- NiTa2S2O4 in #8: r2SCAN+rVV10 largest spin moment on one atom 1.605 μB
- CaInVF6 in P312: LDA largest spin moment on one atom 1.805 μB
- Ba2HfMnO6 in #225: PBEsol+U (remark: not the ground state) largest spin moment on one atom 3.021 μB
- NiSiO3 in #148: BLYP largest spin moment on one atom 1.558 μB
- NiSnF6 in R-3, -3% uniaxial strain along [0001]: HSE06 largest spin moment on one atom 1.817 μB, energy relative to the unstrained cell 2.228 meV/atom, uniaxial stress, positive in tension -1.635 GPa
- NaErPoTe in R-3m: HSE06 (remark: not the ground state) largest spin moment on one atom 3.015 μB
- CuNiO2 in #12, (001) in-plane biaxial strain of +1%: r2SCAN+SOC (remark: doubtful) largest spin moment on one atom 1.534 μB, largest orbital moment on one atom, in size 0.076 μB
- CoAs2O6 in #162: TPSSh (remark: not the ground state) largest spin moment on one atom 2.725 μB; vs experiment: ordered moment 2.66 μB (for Co, low-temperature neutron powder diffraction)